{"formula": "Ta3CrRu4", "sg": "Im-3m, #229", "case": "in the unit cell of V3CrRu4", "xc": "PBEsol", "mean nearest-neighbour distance [Å]": 2.571, "average nearest-neighbor distance at the 8-coordinate Ta site [Å]": 2.571}
{"formula": "α-tellurium dioxide", "sg": "P4_12_12, #92", "case": "+2.4% uniaxial strain parallel to [100]", "xc": "MACE-MPA-0 (machine-learned potential)", "strain-induced change in total energy [meV/atom]": 0.739, "uniaxial stress (+ tensile, − compressive) [GPa]": 0.628}
{"formula": "V2ZnCu", "sg": "P4mm", "case": "on the lattice of V2AuCu", "xc": "WC", "DOS near E_F (about ±0.2 eV) [states/eV per atom]": 1.051, "average v_F [10⁵ m/s]": 3.130}
{"formula": "Sr2ZrNbO6", "sg": "Pm", "case": "on the lattice of Sr2ZrTiO6", "xc": "r2SCAN", "remark": "without LO-TO splitting", "top zone-centre optical mode [1/cm]": 771}
{"formula": "Pb2TeCl2", "sg": "P-3m1, #164", "xc": "r2SCAN", "remark": "without LO-TO splitting", "top zone-centre optical mode [1/cm]": 169}
{"formula": "Ba2PdCu", "sg": "R3m, #160", "xc": "HSE06", "lowest zone-center optical phonon frequency (negative if imaginary) [1/cm]": 51.74}
{"formula": "Sc2InAlGa2N6", "sg": "Pm, #6", "xc": "PBEsol", "heat of formation [eV atom⁻¹]": -0.85}
{"formula": "SrLa2AlN", "sg": "P4/mmm, #123", "xc": "optB86b-vdW", "DOS near E_F (about ±0.2 eV) [states/eV per atom]": 0.648}
{"formula": "W5AlN6", "sg": "P3m1, #156", "xc": "HSE06", "DOS near E_F (about ±0.4 eV) [states/eV per atom]": 0.441}
{"formula": "potassium iodate (KIO3)", "sg": "R3c, #161", "xc": "r2SCAN", "volume [Å3/atom]": 17.8, "lab value": "KIO3 (P1): volume 17.78 Å³/atom (diffraction)"}
{"formula": "stannite-type CuZn2InS4", "case": "+2.4% uniaxial strain parallel to [110]", "xc": "r2SCAN", "computed band gap E_g [eV]": 1.14}
{"formula": "WP2", "sg": "C2/m", "case": "+3% biaxial strain in the (100) plane, other dimensions held", "xc": "r2SCAN", "remark": "without LO-TO splitting", "top zone-centre optical mode [1/cm]": 448, "lab value": "unstrained WP2 (C2/m): highest zone-centre phonon 508 cm⁻¹ (single crystal, Raman scattering)"}
{"formula": "Mg2CdZn3Se6", "sg": "P3m1, #156", "xc": "PBEsol", "heat of formation [eV atom⁻¹]": -0.81}
{"formula": "ScAuGaAl4", "sg": "P4/mmm, #123", "xc": "OFR2", "DOS near E_F (about ±0.2 eV) [states/eV per atom]": 0.362}
{"formula": "SrHgIn2Ge", "sg": "I4mm, #107", "case": "(110) in-plane biaxial strain of -2.4%, no out-of-plane cell relaxation", "xc": "HSE06", "DOS near E_F (about ±0.2 eV) [states/eV per atom]": 0.228, "strain-induced change in total energy [meV/atom]": 10.14, "half-trace of the in-plane stress tensor (compression negative) [GPa]": -2.599}
{"formula": "rutile MgF2", "sg": "P42/mnm", "case": "started as Pnnm", "xc": "PET-MAD-S 1.6+D3(BJ) (machine-learned potential)", "volume [Å3/atom]": 10.7, "lab value": "volume 10.73 Å³/atom (diffraction)"}
{"formula": "TiMnPb", "sg": "P6_3/mmc, #194", "xc": "MACE-MPA-0 (machine-learned potential)", "remark": "without LO-TO splitting", "top zone-centre optical mode [1/cm]": 188}
{"formula": "Sr2FeTaO6", "sg": "Fm-3m", "xc": "HSE06", "remark": "not the ground state", "heat of formation [eV atom⁻¹]": -2.81}
{"formula": "InGa2BP4", "sg": "R3m, #160", "xc": "PBEsol", "volume [Å3/atom]": 19.1}
{"formula": "BaSrAlNbO6", "sg": "F-43m", "xc": "PET-OMat-S (machine-learned potential)", "remark": "doubtful: the cell and its end members may not have kept one structure", "enthalpy of mixing ΔH_mix from the Fm-3m end members Sr2AlNbO6 and Ba2AlNbO6 [meV/atom]": 7.67}
{"formula": "K2TlCl3", "sg": "Immm", "case": "+1% biaxial strain in the (100) plane", "xc": "PBEsol", "remark": "without LO-TO splitting", "top zone-centre optical mode [1/cm]": 142}
{"formula": "NaIn3P2Te2", "sg": "P-4m2, #115", "xc": "CHGNet 0.3.0+D3(BJ) (machine-learned potential)", "remark": "without LO-TO splitting", "top zone-centre optical mode [1/cm]": 249}
{"formula": "Na2PdH6", "sg": "Fm-3m, #225", "xc": "r2SCAN", "heat of formation [eV atom⁻¹]": -0.24}
{"formula": "CaMg3Ge8", "sg": "R-3m, #166", "xc": "AM05", "DOS near E_F (about ±0.4 eV) [states/eV per atom]": 0.238}